Simulation summary

Within HSE06, monoclinic In2GaAlP4 (Pm) (-3% axial strain in the [010] direction) is found to have an a of 7.026 Å, a length of lattice vector b of 3.898 Å, a lattice parameter c of 7.045 Å, a density of 4.127 g/cm^3, an average distance from each atom to its closest neighbor of 2.401 Å and a shortest Al nearest-neighbour distance of 2.353 Å.

VNi2Ga3 (P4/mmm) was studied in r2SCAN, where its average volume per atom equals 12.5 Å^3/atom.

Within PBEsol, cubic KTl3Br4 (Pm-3m) is found to have a heat of formation of -1.13 eV atom⁻¹.

rhombohedral BiTlF6 (R-3) was studied in PET-MAD-S 1.6 (machine-learned potential) (remark: doubtful: it relaxed to a cell whose proportions differ from the given one's by over 8%), where its heat of formation equals -2.27 eV atom⁻¹.

monoclinic HfMnAu4 (C2/m) (+1.5% [010]/[100] shear strain) was studied in HSE06, where its calculated band gap equals 0.00 eV.

Within optB88-vdW, tetragonal CsCaAs (P4/nmm) is found to have an average volume per atom of 36.4 Å^3/atom.

Within PET-MAD-S 1.6 (machine-learned potential), hexagonal YGaAlN3 (P6_3mc) is found to have a modulus of rigidity (Hill average) of 29.00 GPa, an E_VRH of 81.90 GPa, an elastic modulus C11 of 234.8 GPa, an elastic modulus C12 of 105.6 GPa, an elastic modulus C13 of 106.1 GPa and an elastic modulus C33 of 295.0 GPa.

Within HISS, Y6Cd2AlIn3 (I4mm) is found to have a calculated band gap of 0.00 eV.

Within TASK, monoclinic Sc2InAl2N5 (C2/m) is found to have a calculated min. direct gap of 2.902 eV.

orthorhombic TaAu (Cmme) (under 5 GPa) was studied in PBEsol, where its softest optical mode frequency at q = 0 (negative if unstable) equals 50.48 cm⁻¹.

Within r2SCAN, tetragonal CsRbCa2AsSb (P4mm) is found to have a low-frequency dielectric constant of 11.0.

Within SevenNet-0 (machine-learned potential), NaPS (P21/m) (remark: without LO-TO splitting) is found to have an ω_max(Γ) of 473 cm⁻¹.

monoclinic PtSeS (P2/m) was studied in rev-vdW-DF2, where its heat of formation equals -0.43 eV atom⁻¹.

When PdGe (Pnma) is measured, the volume is 15.75 Å³/atom (diffraction). cubic PdGe (palladium monogermanide) (P2_13) was studied in PET-OMAD-S (machine-learned potential), where its average volume per atom equals 15.3 Å^3/atom.

Within HSE06, tetragonal MgHg4STe4 (I-4m2) (-0.75% (001) biaxial strain) is found to have an average volume per atom of 32.8 Å^3/atom.

Within HSE06, orthorhombic BaAl2Te4 (Cccm) is found to have a density of 4.627 g/cm^3, an average distance from each atom to its closest neighbor of 2.764 Å, an a of 6.737 Å, a length of lattice vector b of 12.20 Å, a lattice parameter c of 12.25 Å and a mean distance between the aluminum site and the 4 closest atoms of 2.631 Å.

tetragonal HfSi3C4 (P-4m2) was studied in PBEsol (remark: doubtful: the cell is unstable against strain in DFT), where its elastic modulus C11 equals 411.3 GPa, its elastic modulus C12 equals 41.53 GPa, its elastic modulus C13 equals 133.3 GPa, its elastic modulus C33 equals 335.3 GPa and its elastic modulus C44 equals -18.83 GPa.

Within MACE-MPA-0 (machine-learned potential), Li2Cu (P4/mmm) (remark: without LO-TO splitting) is found to have an ω_max(Γ) of 341 cm⁻¹.

orthorhombic Nb5Fe (Cmmm) was studied in r2SCAN, where its density equals 8.661 g/cm^3, its average distance from each atom to its closest neighbor equals 2.749 Å, its a equals 4.515 Å, its length of lattice vector b equals 9.779 Å, its lattice parameter c equals 4.519 Å and its mean distance between the Nb site and its first-shell neighbors equals 2.948 Å.

Within PBEsol+DMFT, NiSn (P63/mmc) is found to have a largest persistent d-electron local moment in the paramagnet of 0.054 μ_B, a largest equal-time local magnetic moment of any d shell of 0.969 μ_B and a mass enhancement factor of 1.208.

Sb3Al2N5 (I-4m2) was studied in PBEsol, where its average volume per atom equals 14.6 Å^3/atom.

Experimentally, unstrained GaAs (F-43m) has a volume of 22.59 Å³/atom (diffraction). Within r²SCAN50, SC16 gallium arsenide (+2% axial strain in the [001] direction) is found to have an average volume per atom of 20.7 Å^3/atom.

Within r2SCAN, In2P2S2Te5Se (P1) (+0.5% uniaxial strain along [010]) (remark: without LO-TO splitting) is found to have an ω_max(Γ) of 518 cm⁻¹.

As measured, RuAl (Pm-3m) has a volume of 13.39 Å³/atom (diffraction). Within PET-OMAD-S (machine-learned potential), rhombohedral RuAl (ruthenium aluminide) (R-3m) is found to have an average volume per atom of 13.2 Å^3/atom.